With DD-r2SCANH with spin-orbit coupling, we obtain for SeS2 [R-3m] a calculated band gap Eg of 0.93 eV.

Calculations on KMo6S6 [P-6] with r2SCAN+rVV10 yield a volume per atom of 21.6 Å^3/atom.

With r2SCAN meta-GGA, we obtain for arsenopyrite-type RuSbTe [No. 14] an optical permittivity ε_opt of 19.91.

With r2SCAN+rVV10, we obtain for KNaAl2Te4 [No. 97] a frequency of the lowest-lying optical mode of 45 cm^-1, an ω_max(Γ) with LO–TO splitting of 345 cm^-1 and a frequency of Na vibrating in phase with its periodic images of 81 cm^-1.

Calculations on CuSi4P3 [No. 160] with HSE06 hybrid DFT yield a calculated band gap Eg of 0.15 eV.

With DFT (PBEsol), we obtain for NaBa4TlN2 [No. 8] a volume per atom of 30.7 Å^3/atom.

Calculations on ThV2O6(SeO3) [No. 57] with r2SCAN meta-GGA (remark: without LO-TO splitting) yield a highest-frequency Γ mode without LO–TO splitting of 1036 cm^-1.

Calculations on La2C2Cl [No. 15] with r2SCAN meta-GGA yield a mass density of 5.31 g cm⁻³, a decomposition energy ΔEd (compound minus competing phases) of -50 meV atom⁻¹, an atomisation energy per atom of 6.03 eV atom⁻¹ and a DOS(EF) of 0.24 per eV per atom.

Calculations on CaLaAgCd [P4mm] with r2SCAN meta-GGA yield a volume per atom of 27.7 Å^3/atom.

With HSE06 hybrid DFT, we obtain for Na3Li2IO6 [No. 12] a calculated band gap Eg of 4.22 eV.

With r2SCAN+rVV10, we obtain for BaMgGe [P4/nmm] a mass density of 4.58 g cm⁻³, a decomposition energy ΔEd (compound minus competing phases) of -117 meV atom⁻¹, an atomisation energy per atom of 3.36 eV atom⁻¹ and a DOS(EF) of 0.08 per eV per atom. Measurements on BaMgGe (P4/nmm) find a density of 4.54 g/cm³ (anti-PbFCl type, directly measured density).

With r2SCAN meta-GGA, we obtain for NaW2O6 [No. 139] a spectral width of the transparent region above the lowest plasmon frequency of 1.47 eV, a spectral width of the hyperbolic region of 0.00 eV, a chroma √(a*² + b*²) of 64, a L* of 32, a red–green coordinate a* of 64 and a b* (yellowness/blueness) of -2.

With r2SCAN meta-GGA, we obtain for orthorhombic hydrocyanic acid a static dielectric constant ε0 of 3.2.

With r2SCAN+rVV10, we obtain for sulvanite copper niobium selenide a lowest Γ-point optical vibrational wavenumber of 76 cm^-1 and an ω_max(Γ) with LO–TO splitting of 321 cm^-1.

With r2SCAN+rVV10, we obtain for K4SrU3O12 [Im-3m] a mass density of 5.86 g cm⁻³, a decomposition energy ΔEd (compound minus competing phases) of -6 meV atom⁻¹ and an atomisation energy per atom of 5.96 eV atom⁻¹.

Calculations on magnesium dichloride [No. 122] with r2SCAN+rVV10 yield a magnetic moment per atom of 0.00 μB per atom.

Calculations on tantalum monohydride [No. 66] with phonons alone in PBEsol, at 300 K yield an electron MFP at room temperature of 14.9 nm.

Calculations on ZrO2 [Pca21] (temperature: 300) with r2SCAN meta-GGA yield a four-phonon (4ph) share of scattering among the phonons responsible for heat transport at room temperature from the Peierls–Boltzmann equation in r2SCAN of 3 % and a phonon mean-free-path at a normalised accumulated thermal conductivity of 0.5 at room temperature (Peierls–Boltzmann equation, r²SCAN) of 33.3 nm.

With isotropic Eliashberg theory in PBEsol, we obtain for BaPtSb [No. 187] a Tc (isotropic Migdal–Eliashberg) of 3.2 K. Experiment gives BaPtSb (P-6m2) a superconducting temperature of 1.64 K (by heat capacity, on single crystals).

Calculations on Cs2Mg2W3O12 [No. 198] with r2SCAN meta-GGA yield a mass density of 5.41 g cm⁻³, a decomposition energy ΔEd (compound minus competing phases) of -2 meV atom⁻¹ and an atomisation energy per atom of 5.86 eV atom⁻¹.

Calculations on ordered ZnTe0.5S0.5 [No. 122] with HSE06 hybrid DFT yield a calculated minimum direct band gap of 2.51 eV and a calculated band gap in the presence of spin-orbit coupling of 2.37 eV. In the lab, ZnTe0.5S0.5 (alloy) shows a band gap of 2.36 eV.

Calculations on Li3FeF6 [R-3] with HSE06 hybrid DFT yield a calculated band gap Eg of 5.44 eV.

With PBEsol, at 300 K with vibrations, we obtain for barium monosilicide [No. 63] a V(300 K) from PBEsol including phonons of 30.45 Å^3/atom. In the lab, it shows a volume of 30.97 Å³/atom (diffraction).

With r2SCAN meta-GGA, we obtain for rhombohedral BaTiO3 [R3m] an electronic contribution to the dielectric constant from r2SCAN of 5.25. As measured, BaTiO3 (P4mm) has an electronic permittivity of 5.76 (square of refractive index).